{"compound": "rhombohedral CuO2Br (11-20) surface", "space_group": "#166", "system": "film 4.7 angstroms in thickness", "method": "LDA", "average DOS within approximately ±0.2 eV of the Fermi level [states/eV per atom]": 0.774, "maximum local spin moment [μB]": 0.000}
{"compound": "rhombohedral Sr2P (11-20) surface", "space_group": "#166", "system": "film 4.5 angstroms in thickness", "method": "r2SCAN", "average DOS within approximately ±0.2 eV of the Fermi level [states/eV per atom]": 0.562}
{"compound": "rhombohedral Ti7Cr6 (10-11) surface", "space_group": "#166", "system": "film 12.3 angstroms in thickness", "method": "PBEsol", "average DOS within approximately ±0.2 eV of the Fermi level [states/eV per atom]": 1.164}
{"compound": "AgCuAu2Sn2", "space_group": "Immm", "system": "(100) surface, 4.0 Å film", "method": "WC", "remark": "doubtful", "average DOS within approximately ±0.2 eV of the Fermi level [states/eV per atom]": 0.345}
{"compound": "TaIr5", "space_group": "Cmmm", "system": "(010) surface, 11.6 Å film", "method": "vdW-DF-cx", "average DOS within approximately ±0.2 eV of the Fermi level [states/eV per atom]": 0.919}
{"compound": "CoTi2Se4", "system": "(110)-oriented slab, approx. thickness 10 Å, S instead of the outermost Se", "method": "PBEsol", "average DOS within approximately ±0.2 eV of the Fermi level [states/eV per atom]": 0.581, "spin polarisation in the vicinity of the Fermi level [%]": -24.25, "maximum local spin moment [μB]": 0.898}
{"compound": "tetragonal SrCa2Au3 (101) surface", "space_group": "#123", "system": "film 13.8 angstroms in thickness", "method": "rev-vdW-DF2", "average DOS within approximately ±0.2 eV of the Fermi level [states/eV per atom]": 0.677}
{"compound": "tetragonal CaCo2P2", "space_group": "#139", "method": "r2SCAN+rVV10", "average DOS within approximately ±0.2 eV of the Fermi level [states/eV per atom]": 0.453, "spin polarisation in the vicinity of the Fermi level [%]": 22.82, "maximum local spin moment [μB]": 0.688, "observed": "ordered moment 0.35 μB (single crystal, for Co, 4.2 K, zero-field 59Co NMR)"}
{"compound": "monoclinic HfTiVSe6", "space_group": "#8", "system": "ultrathin sheet, 2 monolayers", "method": "rVV10", "average DOS within approximately ±0.2 eV of the Fermi level [states/eV per atom]": 0.492, "spin polarisation in the vicinity of the Fermi level [%]": 77.04, "maximum local spin moment [μB]": 1.195}
{"compound": "tetragonal Ta2NbMo3 (110) surface", "space_group": "#123", "system": "film 9.0 angstroms in thickness", "method": "TASK", "average DOS within approximately ±0.2 eV of the Fermi level [states/eV per atom]": 0.764}
{"compound": "La3Si2C2", "space_group": "I4/mmm", "system": "(100) surface, 9.5 Å film", "method": "HSE06", "average DOS within approximately ±0.2 eV of the Fermi level [states/eV per atom]": 0.591}
{"compound": "orthorhombic Ti7Rh (010) surface", "space_group": "#71", "system": "film 11.2 angstroms in thickness", "method": "HSE06", "average DOS within approximately ±0.2 eV of the Fermi level [states/eV per atom]": 0.916}
{"compound": "monoclinic Pt2Ni3Al5 (110) surface", "space_group": "#10", "system": "film 8.2 angstroms in thickness", "method": "HSE06", "average DOS within approximately ±0.2 eV of the Fermi level [states/eV per atom]": 0.362}
{"compound": "Sr4Au2N", "space_group": "I4/mmm", "method": "MS1", "average DOS within approximately ±0.2 eV of the Fermi level [states/eV per atom]": 0.473}
{"compound": "rhombohedral Sc4Ir2Rh", "space_group": "#166", "method": "LDA", "average DOS within approximately ±0.2 eV of the Fermi level [states/eV per atom]": 0.555}
{"compound": "InAlPSb", "space_group": "P21/m", "system": "(001) surface, 9.7 Å film", "method": "PBEsol", "average DOS within approximately ±0.2 eV of the Fermi level [states/eV per atom]": 0.444}